DFT results

compound, space group, system, functional, remark, result, measured
Hf₃C₂N(001), I4/mmm, 20.6 Å film, r2SCAN, -, work function 3.23 eV, -
GaAlN₂, P3m1, "Mn replacing Al (Mn_Al) (site 2 of 3), 1 in 12", r2SCAN, -, lattice constant a 3.158 Å; lattice constant c 15.24 Å; mean distance from the doped site to its 4 nearest neighbours 1.972 Å; change in volume per atom 0.574 %, -
LaAuO₂(11-20), R-3m, 7.8 Å film, SevenNet-0 (machine-learned potential), -, surface energy 0.59 J/m², -
GaSe, P-6m2, "nanosheet, 1 layer", PBEsol+D3(BJ), -, ionization energy 5.90 eV, GaSe (P-6m2): ionisation energy = 5.4 eV (ultraviolet photoemission in ultrahigh vacuum)
LiAg₂Cd(110), Fm-3m, 9.1 Å film, PBE, doubtful, density of states within about 0.2 eV of the Fermi level 0.417 states/eV per atom, -
C11b NbSi₂, I4/mmm, "neutral Si-site vacancy (V_Si), 27-atom cell", PBE, -, density of states within about 0.4 eV of the Fermi level 0.405 states/eV per atom, -
WCo₂Ni₂Si₇, R3m, -, PBEsol, -, density of states within about 0.4 eV of the Fermi level 0.334 states/eV per atom, -
Ga₄Te₂SeS, P3m1, "neutral Ga-site vacancy (V_Ga) (site 4 of 4), 32-atom cell", LDA, doubtful, net spin moment of the cell 0.014 μB; largest spin moment on one atom 0.003 μB, -